Calculated properties

- rocksaline MgMoN2, Zn substitutional on Mo, 1 in 8: DFT (r2SCAN) a-axis length 2.931 Å, c 10.47 Å, mean dopant–neighbour distance over the 6 closest atoms 2.179 Å, volume change per atom 0.965 %
- Mg2Au [Pnma]: DFT (r2SCAN) a-axis length 6.011 Å, b-axis lattice constant 4.470 Å, c 8.441 Å [measured: a = 6.114, b = 4.52, c = 8.256 Å (diffraction, on the paper's own axes)]
- chalcopyrite AgAlS2, Na substitutional on Al, 1 in 8: DFT (r2SCAN) a-axis length 5.707 Å, c 10.66 Å, mean dopant–neighbour distance over the 4 closest atoms 2.611 Å, volume change per atom 2.262 %
- Sn3AsTe2 [C2/m]: DFT (PBEsol) a-axis length 13.81 Å, b-axis lattice constant 6.052 Å, c 4.253 Å, theoretical density 6.740 g cm⁻³, average nearest-neighbour interatomic distance 2.951 Å, ∠(a, c) of the conventional cell 107.9 °